Simulation summary

When a (11-20) film of SrIn2SnO6 (around 11 Å in thickness, indices relative to the ordered structure's axes, outermost O exchanged for Se) is calculated with r²SCAN, the theoretical direct gap E_g,dir is 2.007 eV.
When the (010) surface of Ti6CoCu5 (Cmm2) (19.4 Å film) is calculated with MACE-MPA-0 (machine-learned potential), the surface energy σ is 1.60 J/m^2.
When a (100) film of Ag4In5 (about 10 Å thick, with gold in place of the outermost indium) is calculated with GGA-PBEsol (remark: doubtful: the cells may differ in a second way, such as a distortion that only some of them made, so their differences needn't come from the stated change), the mean distance to the closest neighbouring atom is 2.812 Å, the vertical distance between the top and bottom atoms is 7.894 Å and the distance from a substituted site to the nearest host atom in the film is 2.764 Å.
We ran r²SCAN on the (110) facet of L21 ErAg2In (7.3-Å-thick slab) and found that its total magnetic moment per atom is 0.70 Bohr magnetons per atom.
We ran HSE on a (110) film of MgScRhPd (about 11 Å thick, with cadmium in place of the outermost magnesium) and found that its theoretical band gap is 0.00 eV.
When the (010) facet of Pd2Ni3GeSi3 (Amm2, orthorhombic) (16.1-Å-thick slab) is calculated with GGA-PBEsol, the mean distance to the closest neighbouring atom is 2.366 Å, the separation of the film's two opposite outermost atomic planes is 15.10 Å and the minimum interatomic distance is 2.236 Å.
We ran r²SCAN on neutral Ru on the Pt site (Ru_Pt) in RuCo2PtAl4 (R-3m, rhombohedral) (calculated in a cell of 32 atoms) and found that its density of states within about 0.4 eV of the Fermi energy is 0.257 states/eV per atom.
We ran r2SCAN+rVV10 on a Sc dopant on a Ga site (Sc_Ga) in hexagonal GaTe (P6_3/mmc, hexagonal) (sublattice concentration 1/16) and found that its theoretical largest E_g near the Fermi energy is 0.520 eV and its theoretical E_LUMO − E_HOMO is 0.520 eV. In the lab, GaTe (P63/mmc) shows a smallest direct gap of 1.45 eV (film, optical transmission).